Computed values

When the (11$\bar{2}$0) surface plane of Zn$_4$MgTe$_5$ in #160 (8.7 Å film) is calculated with r2SCAN, the specific surface energy is 0.31 J/m2.
We ran r2SCAN on neutral hydrogen in an interstitial position (H$_{i}$) in tetragonal WO$_3$ in #130 (32-atom cell) and found that its calculated largest energy gap near the Fermi level is 1.627 eV and its calculated occupied-unoccupied gap is 0.000 eV. Measurements on undoped WO3 (P21/c) find a band gap of 2.6 eV.
We ran r2SCAN on Pd$_2$GeSi in #4 and found that its density of states N(E) averaged over approximately E$_F$ ± 0.2 eV is 0.283 states/eV per atom.
We ran PBE on AlInMgO$_4$ in #160 (remark: doubtful: it includes the strain energy of another functional's geometry) and found that its formation energy from the elements is -2.33 eV atom⁻¹.
We ran r2SCAN on orthorhombic GeS and found that its calculated minimum direct band gap is 1.369 eV. In the lab, it shows a smallest direct gap of 1.7 eV (single crystal, 20 K, photoreflectance).
We ran PBEsol on SnSiO$_4$ in #109 and found that its mean atomic volume is 10.0 Å3/atom.
We ran r2SCAN on Si$_2$CGe in #160 and found that its density of states N(E) averaged over approximately E$_F$ ± 0.4 eV is 0.084 states/eV per atom.
We ran PBE+D2 on rock-salt ScN in Fm-3m and found that its density of states N(E) averaged over approximately E$_F$ ± 0.2 eV is 0.022 states/eV per atom.
When AlScBiLaO$_6$ in #82 is calculated with PBEsol, the electron band mass is 0.37 m_0.
We ran LAK on silicon-site germanium (Ge$_{Si}$) (next to 2 Mo, 5 Si and 3 W) in MoW$_2$Si$_6$ in #71 (8.33% Ge) and found that its density of states N(E) averaged over approximately E$_F$ ± 0.4 eV is 0.095 states/eV per atom.
When the (110) surface of TiVSi4 in F222 (8.1 Å film) is calculated with revPBE, the WF is 4.01 eV.
We ran vdW-DF-cx on the (11-20) surface of LiAlPI in R3m (4.2 Å film) (remark: doubtful: the cells may differ in a second way, such as a distortion that only some of them made, so their differences needn't come from the stated change) and found that its ionisation energy is 5.33 eV.
When the (010) surface of W2Si3Ge in Amm2 (9.2 Å film) is calculated with PBE, the specific surface energy is 2.05 J/m2.
We ran HSE06@PBE on a two-dimensional structure of tetradymite-type Bi$_2$Se$_2$Te (1 layer) and found that its ionisation energy is 6.20 eV.
When Sn$_3$SiO$_8$ in #71 is calculated with mBJ, the electron band mass is 0.31 m_0.
We ran HSE06 on Fe$_5$MnSe$_6$ in #164 and found that its largest single-site spin moment (m$_{max}$) is 4.117 μB.
When selenium-site arsenic (As$_{Se}$) (site 2 of 3) in Pd$_2$Se$_3$S in #7 (16.7% As) is calculated with optB88-vdW, the density of states N(E) averaged over approximately E$_F$ ± 0.4 eV is 0.515 states/eV per atom.
When a neutral lutetium monovacancy (V$_{Lu}$) in cubic Laves phase Al$_2$Lu (24-atom cell, Al-rich) is calculated with MACE-MPA-0 (machine-learned potential), the energy of formation is 0.77 eV.
We ran PBEsol on the (110) surface of RuCoAl2 in P4/mmm (6.2 Å film) and found that its density of states N(E) averaged over approximately E$_F$ ± 0.2 eV is 0.956 states/eV per atom, its spin polarisation in the vicinity of the Fermi level is -36.42 % and its largest single-site spin moment (m$_{max}$) is 0.601 μB.
When a two-dimensional structure of WSTe in #160 (2 layers) is calculated with PBE+D3(BJ) (remark: doubtful), the conduction band minimum below the vacuum level is 5.52 eV.
When Hg$_2$Cd$_4$S$_3$Se$_3$ in #156 is calculated with PBE, the isotropic shear modulus μ (Hill approximation) is 15.12 GPa, the isotropic Young's modulus in the Voigt–Reuss–Hill (VRH) scheme is 41.03 GPa, the C$_{11}$ is 72.69 GPa, the C$_{12}$ is 37.39 GPa and the C$_{13}$ is 32.75 GPa.
When the (110) surface plane of Mo$_2$WTa in #225 (6.7 Å film) is calculated with PBE, the density of states N(E) averaged over approximately E$_F$ ± 0.2 eV is 1.037 states/eV per atom.
When a two-dimensional structure of α-SnSe (4 layers) is calculated with rev-vdW-DF2, the average nearest-neighbor distance ⟨d$_{NN}$⟩ is 2.763 Å, the thickness between the outermost atoms is 20.41 Å and the average interlayer spacing is 5.829 Å.
We ran r2SCAN on TiSrO$_3$ in #99 (under -0.8% of biaxial strain in the (001) plane) and found that its calculated largest energy gap near the Fermi level is 2.323 eV and its calculated occupied-unoccupied gap is 2.323 eV. Measurements on unstrained TiSrO3 (cubic perovskite) find a band gap of 3.3 eV (stated as direct at zone centre).
We ran PBE+D3(BJ) on a two-dimensional structure of WSSe in #164 (4 layers) and found that its ionisation energy is 4.44 eV.
When a two-dimensional structure of Hf$_3$Se$_2$S$_4$ is calculated with revPBE, the ionisation energy is 5.94 eV.
When In$_2$SeS in #160 is calculated with PET-OMat-S (machine-learned potential) (remark: doubtful: it includes the strain energy of another functional's geometry), the formation energy from the elements is -0.51 eV atom⁻¹.
We ran PBEsol on a neutral ruthenium monovacancy (V$_{Ru}$) in four-layer hexagonal RuBaO$_3$ (40-atom cell) and found that its average nearest-neighbor outward relaxation at the defect site is 0.144 Å and its max. displacement of host atoms is 0.383 Å.
When Sr$_3$P$_4$ in #1 is calculated with r2SCAN, the a-axis length is 5.859 Å, the lattice parameter b is 7.742 Å and the lattice parameter c is 9.192 Å.
When the (001) surface of rock-salt PbSe in Fm-3m (18.6 Å film) is calculated with PBE0@PBE, the ionisation energy is 5.14 eV.
When a neutral oxygen monovacancy (V$_{O}$) (site 1 of 2) in ZrHfGe$_2$O$_8$ in #82 (24-atom cell) is calculated with PBE, the max. displacement of host atoms is 0.321 Å.
We ran PET-MAD-S 1.6 (machine-learned potential) on ZnMg$_3$Se$_4$ in #166 and found that its isotropic shear modulus μ (Hill approximation) is 36.98 GPa, its isotropic Young's modulus in the Voigt–Reuss–Hill (VRH) scheme is 94.04 GPa, its C$_{11}$ is 122.3 GPa, its C$_{12}$ is 45.71 GPa, its C$_{13}$ is 37.77 GPa and its C$_{33}$ is 130.3 GPa.